First-principles data

At the DFT (PBEsol) level, Pb3Zn2S2Se3 [R3m] (remark: doubtful: this method may have relaxed the cell to another structure than the given one) shows a calculated energy band gap of 0.00 eV.

At the HSE06 hybrid DFT level, Zn₂Mg₂CsAs₃ [#47] shows a calculated energy band gap of 1.49 eV.

At the DFT (PBEsol) level, SrN₃Br [#11] shows a calculated energy band gap of 3.75 eV.

According to HSE12s, ScCaBa₂Sb₂ [#115] has a calculated energy band gap of 0.00 eV.

At the r2SCAN+SOC level, Zr₃NbC₂N₂ [#65] (in the unit cell of HfZr₃C₂N₂) shows a calculated energy band gap of 0.00 eV.

According to r2SCAN meta-GGA, Bi₄Sr₃BaCs₄ [#121] (biaxial ε∥ = +0.8%, (001) plane) has a calculated energy band gap of 1.07 eV.

According to r2SCAN meta-GGA, Sn₂TiHfC₄ [#156] (biaxial ε∥ = -1%, (11-20) plane) has a calculated energy band gap of 1.33 eV.

According to evGW0@r2SCAN, InRhTiMg [#216] has a calculated energy band gap of 0.92 eV.

According to DSH, WCaO₄ [#88] has a calculated energy band gap of 7.37 eV.

At the LAK level, wolframite-type TaGaO₄ [#13] shows a calculated energy band gap of 4.32 eV. In experiments on TaGaO4 (P2/c), the band gap is 4.61 eV (powder, diffuse reflectance).

According to r2SCAN meta-GGA, B8 MgTe (+3% biaxial strain parallel to (11-20), zero out-of-plane strain) has a calculated energy band gap of 1.35 eV. Experimentally, unstrained MgTe (phase not stated) has a band gap of 3.49 eV.

At the PBEsol+SOC level, CaPr2S3 [P-3m1] (on the lattice of CaLu2S3) shows a calculated energy band gap of 0.00 eV.

According to WC, B3 BeTe (-1.5% [001] uniaxial strain) has a calculated energy band gap of 1.74 eV. In experiments on unstrained BeTe (F-43m), the band gap is 2.8 eV (indirect).

At the HSE06 hybrid DFT level, Pt₂NiBa₂ [#164] shows a calculated energy band gap of 0.00 eV.

At the HSE12s level, Al₃NiIrRu [#156] (in the unit cell of RuCoNiAl₃) shows a calculated energy band gap of 0.00 eV.

At the HISS level, AlB2-type ZrB₂ (+3% [0001]/[1-100] shear strain) shows a calculated energy band gap of 0.00 eV.

At the DFT (PBEsol) level, Ga₂GeTe₄ [#12] shows a calculated energy band gap of 0.00 eV.

At the HSE06 hybrid DFT level, Pb₂Sb₂O₄BrCl [#38] (+0.8% [001] uniaxial strain) shows a calculated energy band gap of 2.87 eV.

At the r2SCAN-L level, InGa2NSb2 [Cm] shows a calculated energy band gap of 0.00 eV.

At the DD-PBE0 level, NaSbTi₂O₆ [#12] shows a calculated energy band gap of 3.48 eV.

At the DD-PBE0 level, K₃RbFr₂H₆ [#8] shows a calculated energy band gap of 4.66 eV.

According to HSE12s, Sr3TaN3 [Cmcm] (on the lattice of Ca3TaN3) has a calculated energy band gap of 1.45 eV.

At the DFT (PBEsol) level, AlSb (+2.4% biaxial strain parallel to (110), zero out-of-plane strain) shows a calculated energy band gap of 0.93 eV. Experimentally, unstrained AlSb (sphalerite, F-43m) has a band gap of 1.6 eV (298 K).

At the DFT-LDA level, AgCuZnSiSe4 [I-4] shows a calculated energy band gap of 0.28 eV.